Measurements on unstrained BaWO4 (I41/a) find a refractive index of 1.84. With r²SCAN, we obtain for scheelite-type BaWO4 [I41/a] (-1% biaxial strain in the (001) plane) a lowest optical phonon at the zone centre (negative if imaginary) of 60.08 cm⁻¹, a mean electronic relative permittivity of 3.283, a long-wavelength refractive index (mean over directions) of 1.812 and a birefringence (extraordinary less ordinary index) of 0.000. With rVV10, we obtain for monoclinic Mo3S5Se [Cm] a volume of 19.1 Å³/atom. Measurements on unstrained TiRu (B2, Pm-3m) find a band gap of 0 eV (a metal, no gap). With optB86b-vdW, we obtain for B2 TiRu [Pm-3m] (+6.75% shear strain between [001] and [110]) a computed band gap of 0.00 eV. Calculations on cubic NaSrBi [F-43m] with PBEsol yield a shear modulus (Hill average) of 12.44 GPa, a Young's modulus (Hill average) of 31.73 GPa, an elastic constant C11 of 42.10 GPa, an elastic constant C12 of 14.26 GPa and an elastic constant C44 of 11.54 GPa. Calculations on tetragonal ZrNbSn2Sb2 [P4mm] with PET-OMat-S (machine-learned potential) yield a shear modulus (Hill average) of 55.97 GPa, a Young's modulus (Hill average) of 140.2 GPa, an elastic constant C11 of 141.0 GPa, an elastic constant C12 of 89.55 GPa, an elastic constant C13 of 48.87 GPa and an elastic constant C33 of 191.1 GPa. Calculations on tetragonal ordered Ta0.5Nb1.5Se [P4mm] (+3% (001) biaxial strain, out-of-plane dimension fixed) with HSE06+D3(BJ) (remark: without LO-TO splitting) yield a highest zone-center phonon of 273 cm-1. With HSE12s, we obtain for tetragonal Ti2V2Mn [I4/mmm] a density of states within about 0.4 eV of the Fermi level of 0.515 states/eV per atom. With PBEsol, we obtain for Sr2TaNbF14 [Pm] (+1.5% biaxial strain in the (001) plane, other dimensions held) an energy relative to the unstrained cell of 2.065 meV/atom and a mean in-plane stress, positive in tension of 1.596 GPa.